When FePt4Pd (P4/mmm) (spins 120° spiral) is calculated with PBEsol, the mean nearest-neighbour (NN) spacing is 2.674 Å. We ran HSE06 on tetragonal LaVO4 (+2.25% equibiaxial strain in (001)) and found that its calculated band gap is 4.70 eV. As measured, unstrained LaVO4 (monoclinic monazite, P21/c) has a band gap of 3.5 eV (powder). When Pt3ZrTeSe7 (P3m1) (at 1 gigapascals) is calculated with HSE06+D3(BJ), the near-Fermi-level density of states (DOS, window half-width ≈ 0.4 eV) is 0.171 states/eV per atom. When Sn2Sb2Te3S2 (Cm) is calculated with PET-MAD-S 1.6 (machine-learned potential), the average volume per atom is 31.9 Å3/atom.